First-principles data

Hf5VSi4 (space group P4/m, #83) was studied in DFT (r2SCAN), where its V/N equals 17 Å3/atom.
Pd2AgSb2 (space group C2/m) was studied in DFT (r2SCAN), where its Im ε_inter at ħω = 0.5 eV equals 72, its Im ε_inter at ħω = 0.75 eV equals 53, its Im ε_inter at ħω = 1 eV equals 44, its Im ε_inter at ħω = 1.25 eV equals 39, its Im ε_inter at ħω = 1.5 eV equals 28 and its Im ε_inter at ħω = 2 eV equals 15.
Na2CeN2 (space group P-3m1, #164) was studied in r²SCAN+rVV10, where its in-plane electron effective mass m*_ab equals 15 m₀ and its electron effective mass along c equals 8.5 m₀.
RhCuSb6 (space group C2/m, #12) was studied in r²SCAN+rVV10, where its electronic DOS at the Fermi energy equals 0.41 per eV per atom.
InICl2 (space group P-1, #2) was studied in hybrid DFT (HSE06), where its calculated smallest direct band-gap energy E_g,dir equals 3.59 eV, its calculated SOC-corrected band gap equals 3.39 eV and its calculated smallest direct gap including spin–orbit coupling (SOC) equals 3.41 eV.
Mn3Ir5 (space group Cmmm, #65) was studied in DFT (r2SCAN), where its bulk modulus equals 248 GPa.
Sr2Ag2F7 (space group C2/m) was studied in DFT (r2SCAN), where its 46 component of the elastic stiffness tensor in Voigt notation equals 1.5 GPa.
Within DFT (r2SCAN), Na2LiAg3Cl6 (space group C2/m, #12) is found to have a 4d-projected electron count per Ag site in the occupied bands of 9.9, a centroid of the occupied Ag 4d PDOS (E_VBM = 0) of -1.56 eV, a 3p-projected electron count per Cl site in the occupied bands of 5.7 and a centroid of the occupied Cl 3p PDOS (E_VBM = 0) of -2.60 eV.
CaMg2Ru (space group Cmcm, #63) was studied in DFT (r2SCAN), where its Im ε_inter at ħω = 3 eV equals 10 and its Im ε_inter at ħω = 5 eV equals 3.2.
GeO2 (space group R32) was studied in r²SCAN shifted to the HSE06 gap, where its index of refraction at 589 nm for light polarized perpendicular to the c-axis equals 1.53 and its index of refraction along c at a wavelength of 589 nm equals 1.52. In the lab, GeO2 (P3121) shows a refractive index of 1.735 (at 589 nm, along c, polarizing microscope). In the lab, GeO2 (P3221) shows a refractive index of 1.695 (single crystal, at 589 nm, in the basal plane, polarizing microscope).
Ca5Ga2As6 (space group Pbam, #55) was studied in DFT (r2SCAN), where its 44 component of the elastic stiffness tensor in Voigt notation equals 35.2 GPa, its 55 component of the elastic stiffness tensor in Voigt notation equals 30.5 GPa and its 66 component of the elastic stiffness tensor in Voigt notation equals 37.7 GPa.
Within DFT (r2SCAN), ErNiSi3 (space group Cmmm, #65) is found to have a ρ × λ (worst axis) of 47.3 ×10⁻¹⁶ Ω m².
Ba2MgFe2B2P4O18 (space group P1) was studied in r²SCAN+U, where its T_C equals 3.0 K, its magnetic transition temperature from mean-field theory (MFT) equals 24 K, its T_CW equals -25 K and its magnon bandwidth equals 2.0 meV.
Sc4NiC2 (space group Cmcm) was studied in DFT (r2SCAN), where its V/N equals 16 Å3/atom.
Within DFT (r2SCAN), YIrSn3 (space group I4mm, #107) is found to have a heat of formation of -0.4 eV atom⁻¹.
Within DFT (r2SCAN), ScMo5 (space group C2/m, #12) is found to have a L* (CIELAB colour) of 82, an a* coordinate in CIELAB color space of 0.00, a CIELAB b* of 4 and a C* of 4.